Computed values

HfPtGa in P63/mmc, hexagonal by MACE-MPA-0 (machine-learned potential) => cell volume per atom 17.1 Å³ per atom
MoCoP in P-62m by DFT (LDA) => calculated bandgap 0.00 eV
HgZrF6 in R-3, rhombohedral by DFT-PBEsol => ΔHf -2.84 eV/atom
FeTeSe in Pmn21, orthorhombic by DFT-r2SCAN (remark: without LO-TO splitting) => ω_max(Γ) 287 cm⁻¹
Ba3SnS4 in Pmm2, orthorhombic by AM05 => incompressibility 44 GPa
Sr2TiRuO6 in Fm-3m, cubic by DFT-PBEsol => Voigt-Reuss-Hill Poisson ratio ν_VRH 0.274, polycrystalline longitudinal sound velocity 7.419 km/s, isotropic aggregate VS 4.139 km/s, Debye characteristic temperature from elastic data 602.3 K
SnCl3 in C2/m, monoclinic by DFT (LDA) => lowest zone-centre optic mode frequency (negative when imaginary) 34.63 cm⁻¹
Sc2YAl2N5 in R-3m, rhombohedral by PET-MAD-S 1.6 (machine-learned potential) => C44 136.0 GPa, Voigt-Reuss-Hill Poisson ratio ν_VRH 0.220, polycrystalline longitudinal sound velocity 9.104 km/s, isotropic aggregate VS 5.456 km/s, Debye characteristic temperature from elastic data 815.6 K
Sr2CaAg in P4mm, tetragonal by MS-B86bl => cell volume per atom 40.9 Å³ per atom
Ti3TaAl2N2 in P3m1 by DFT-r2SCAN => electronic DOS in a window of about ±0.2 eV centered on the Fermi energy 0.416 states/eV per atom
CuC2NH2I in P-1 by r2SCAN+D3(BJ) => cell volume per atom 14.8 Å³ per atom
TiPt2Se4Te2 in P-3m1 by DFT-PBEsol => net magnetic moment μ 0.00 μ_B/atom
SrZrSi2O7 in Cmcm by HSE12 => calculated bandgap 6.92 eV
MgTiO3 in Pnma, on the lattice of MgSiO3 by DFT-PBEsol => lowest zone-centre optic mode frequency (negative when imaginary) -97.64 cm⁻¹
SrBiS2Cl in C2/m, monoclinic by DFT-HSE06 => isotropic aggregate VS 1.396 km/s, Debye characteristic temperature from elastic data 150.7 K
Au3BiS4 in I-42m, tetragonal by DFT-PBEsol => calculated bandgap 0.00 eV
Zr3C2 in P-3m1 by r2SCAN+SOC => cell volume per atom 15.7 Å³ per atom
Sn3TeSe5 in R3, rhombohedral, +1.5% biaxial strain in the (0001) plane by r2SCAN+rVV10 => a-axis length 6.813 Å, length of lattice vector c 18.70 Å, ρ_calc 5.822 g cm⁻³, ⟨dNN⟩ 2.748 Å, shortest bond length from Sn to its first coordination sphere 2.726 Å, longest Sn bond length in the first coordination shell 2.918 Å
Cd5S2Se2Te in R3m by PET-MAD-S 1.6 (machine-learned potential) => ΔHf -0.73 eV/atom
CaCd2Zn2Te5 in R3m, rhombohedral by DFT-HSE06 => cell volume per atom 34.3 Å³ per atom
Th4N4Br3Cl in I4mm, tetragonal by DFT-r2SCAN => harmonic mean of the directional hole effective masses 1.046 m0, highest zone-center phonon frequency of the computed cell 670.9 cm⁻¹, energy relative to the composition-weighted average of ThNCl and ThNBr in their P4/nmm forms 6.617 meV per atom
orthorhombic RuB2, +1% biaxial strain in the (100) plane by MACE-MPA-0 (machine-learned potential) => cell volume per atom 9.0 Å³ per atom [experimental value: unstrained RuB2 (Pmmn): volume = 8.97 Å³/atom (diffraction)]
Al3InN2PAs in Pmm2, orthorhombic by DFT-r2SCAN => electronic DOS in a window of about ±0.4 eV centered on the Fermi energy 0.110 states/eV per atom, highest zone-center phonon frequency of the computed cell 587.2 cm⁻¹, energy relative to the composition-weighted average of In4N2PAs and Al4N2PAs in their Pmm2 forms -4.865 meV per atom
stannite Cu2ZnSiTe4, -1.5% uniaxial strain along [110] by PET-OMAD-S (machine-learned potential) => cell volume per atom 26.0 Å³ per atom